Computed values

AgBiFe2O5 [P4/mmm] was studied in r2SCAN+rVV10, where its largest atomic magnetic moment equals 3.56 μB, its magnetization equals 0.00 T and its min(E_non-FM) − E_FM equals -400.8 meV per magnetic atom.

Within PBE, NdTeI [Pmmn] is found to have a crystallographic density D_x of 4.66 g/cc and an energy above the convex hull of competing phases of 16 meV atom⁻¹.

Within r2SCAN, VWNi6 intermetallic [P4/mmm] is found to have a net magnetization of 0.00 μB per atom.

cobalt hydride (Co6H) [C2/m] (double counting: fixed, kelvin: 600) was studied in PBEsol+DMFT at 600 K with a fixed double counting, paramagnetic, where its charge gap of the paramagnetic DMFT solution equals 0.0 eV, its mass enhancement m*/m from DFT+DMFT equals 2.1, its Sommerfeld constant per formula unit calculated within DMFT equals 85.1 mJ/(mol K²), its max. long-lived local moment m_z (DMFT, PM phase) equals 0.8 μB and its largest instantaneous local magnetic moment along one axis from DMFT equals 1.62 μB.

Within r2SCAN, rubidium strontium tantalum oxide (Rb2SrTa2O7) [I4/mmm] is found to have a modulus of rigidity of 53.7 GPa and a tensile modulus of 136 GPa.

BaRuSbF [P4/nmm] (without spin polarization) was studied in r2SCAN, where its crystallographic density D_x equals 6.88 g/cc, its cohesive energy (E_coh) equals 4.86 eV atom⁻¹ and its total density of states (TDOS) at E_F equals 0.197 per eV per atom.

Within r2SCAN+U, Ba2La2MnW2O12 [R-3m] is found to have a largest atomic magnetic moment of 4.10 μB, a magnetization of 0.00 T and a min(E_non-FM) − E_FM of -4 meV per magnetic atom.

Within r2SCAN+rVV10, lithium iron nitride (Li2FeN2) [Ibam] is found to have a net magnetization of 0.00 μB per atom.

Within r2SCAN+D4, arsenic trioxide [Fmm2] is found to have a net magnetization of 0.00 μB per atom.

Within r2SCAN, manganese silicide (Mn4Si) [Immm] is found to have a crystallographic density D_x of 6.18 g/cc, a cohesive energy (E_coh) of 3.64 eV atom⁻¹ and a total density of states (TDOS) at E_F of 0.614 per eV per atom.

Within PBE, rubidium iron fluoride (Rb2FeF6) [I4/mmm] is found to have an enthalpy of formation of -2.46 eV atom⁻¹.

Within r2SCAN, tetragonal LaOF [P4/nmm] is found to have a volume of 15.9 Å3/atom. When it is measured, the volume is 16.32 Å³/atom (diffraction).